DFT results

1. Pb2AlNbO6 [Fm-3m], -1.2% uniaxial strain along [110]: GLLB-SC direction-averaged hole mass mh (harmonic mean) 0.510 m0
2. cubic perovskite MnKCl3, under 2 GPa: SCAN direction-averaged hole mass mh (harmonic mean) 1.241 m0, maximum site-projected spin moment 4.337 Bohr magnetons; vs expt.: MnKCl3 (α, Pnma) at ambient pressure: ordered moment = 4.6 μB (for Mn)
3. CuK2Cl3 [I4/mmm, tetragonal]: SCAN direction-averaged hole mass mh (harmonic mean) 2.942 m0
4. ZnCdPb2Se4 [P3m1, trigonal]: DFT-r2SCAN direction-averaged hole mass mh (harmonic mean) 0.712 m0
5. GaIn3Se3S [R3m, rhombohedral], shear strain of +1.2% between the [11-20] and [0001] directions: DFT (LDA) direction-averaged hole mass mh (harmonic mean) 0.131 m0
6. CdAg2SiS2Se2 [C2, monoclinic], +1.6% biaxial (001) strain at constant perpendicular cell length: DFT-r2SCAN direction-averaged hole mass mh (harmonic mean) 1.069 m0, median energy of optical excitations 5.366 eV, ΔE vs. the undeformed cell 4.230 meV atom⁻¹, ⟨σ∥⟩ (tension positive) 1.844 GPa
7. AlGaMgS3Se [Cc, monoclinic]: DFT-PBEsol direction-averaged hole mass mh (harmonic mean) 0.908 m0, relative energy vs. P1 ordering 38.99 meV atom⁻¹
8. TiBaSe3 [P3m1, trigonal]: DFT-r2SCAN direction-averaged hole mass mh (harmonic mean) 0.843 m0
9. Ba2AlNbO6 [Fm-3m]: mBEEF (remark: doubtful) direction-averaged hole mass mh (harmonic mean) 1.293 m0
10. BaSrLaBiO6 [Cm], on the lattice of BaSrLaTaO6: DFT (LDA) (remark: doubtful) direction-averaged hole mass mh (harmonic mean) 1.170 m0
11. alpha-cristobalite SiO2 [P4_12_12, tetragonal], shear strain of +4.5% between the [001] and [110] directions: PBEsol+D3 direction-averaged hole mass mh (harmonic mean) 1.642 m0
12. ZrGeO4 [I4_1/a, tetragonal]: TM (remark: doubtful) direction-averaged hole mass mh (harmonic mean) 1.480 m0
13. 2H-ZnS, shear strain of +2.4% between the [1-100] and [11-20] directions: DFT (LDA) direction-averaged hole mass mh (harmonic mean) 0.443 m0, ΔE vs. the undeformed cell 1.207 meV atom⁻¹, shearing stress (τ) 0.875 GPa; vs expt.: unstrained ZnS (P63mc): hole mass = 1.4 m_e (along c, top)
14. C6FI2N3O6 [C2, monoclinic], under 0.5 GPa: rVV10 direction-averaged hole mass mh (harmonic mean) 3.497 m0
15. C4H4I2ZnN2 [Imma, orthorhombic]: r2SCAN+D3(BJ) direction-averaged hole mass mh (harmonic mean) 0.684 m0
16. CaIrO3-type MgGeO3, -0.5% (001) biaxial strain: DFT (LDA) direction-averaged hole mass mh (harmonic mean) 1.683 m0
17. TiSiC2 [R3m, rhombohedral], R3m chemical order, 38% hetero-pairs: DFT-PBEsol direction-averaged hole mass mh (harmonic mean) 1.862 m0, E_rel (reference: R3m ordering, 25% unlike pairs) 23.25 meV atom⁻¹
18. BiMg2PO6 [Cmcm, orthorhombic]: DFT-r2SCAN (remark: doubtful) direction-averaged hole mass mh (harmonic mean) 1.544 m0
19. TaCa5Sb3O15 [P3m1, trigonal]: DFT-PBEsol direction-averaged hole mass mh (harmonic mean) 1.585 m0
20. Al2Ga3P4As [R3m, rhombohedral]: DFT-r2SCAN direction-averaged hole mass mh (harmonic mean) 0.263 m0
21. CdPb4S4Te [I4/m, tetragonal]: DFT-r2SCAN (remark: doubtful) direction-averaged hole mass mh (harmonic mean) 0.453 m0
22. Li4Rb3KTe4 [I4mm, tetragonal], -1.5% (001) biaxial strain: GLLB-SC (remark: doubtful) direction-averaged hole mass mh (harmonic mean) 0.901 m0
23. AgAlS2 [P3m1], +3% shear strain between [1-100] and [0001]: TASK direction-averaged hole mass mh (harmonic mean) 0.763 m0
24. CsLaTi2O6 [P4/mmm]: DFT-PBEsol (remark: doubtful) direction-averaged hole mass mh (harmonic mean) 1.699 m0
25. C8H6N2O2Se4 [P-1, triclinic]: r2SCAN+D3(BJ) direction-averaged hole mass mh (harmonic mean) 0.513 m0
26. In2Al2BaO7 [P6_3/m, hexagonal], under 4.5 GPa: rev-vdW-DF2 (remark: doubtful) direction-averaged hole mass mh (harmonic mean) 1.823 m0
27. wurtz-stannite Cu2MgSiS4, -0.75% (100) biaxial strain: DFT-PBEsol direction-averaged hole mass mh (harmonic mean) 0.735 m0, ΔE vs. the undeformed cell 0.877 meV atom⁻¹, ⟨σ∥⟩ (tension positive) -0.938 GPa
28. scheelite WCaO4: SCAN (remark: doubtful) direction-averaged hole mass mh (harmonic mean) 2.141 m0
29. C3H3BrN2O3 [P2_1/m, monoclinic]: r2SCAN+rVV10 direction-averaged hole mass mh (harmonic mean) 2.682 m0
30. B8P6SbAs [Amm2, orthorhombic]: DFT-PBEsol direction-averaged hole mass mh (harmonic mean) 0.277 m0
31. Mo2AgLuO8 [P-3m1, trigonal]: DFT-PBEsol (remark: doubtful) direction-averaged hole mass mh (harmonic mean) 8.081 m0
32. AlScLa2O6 [C2/m, monoclinic]: vdW-DF2 direction-averaged hole mass mh (harmonic mean) 1.554 m0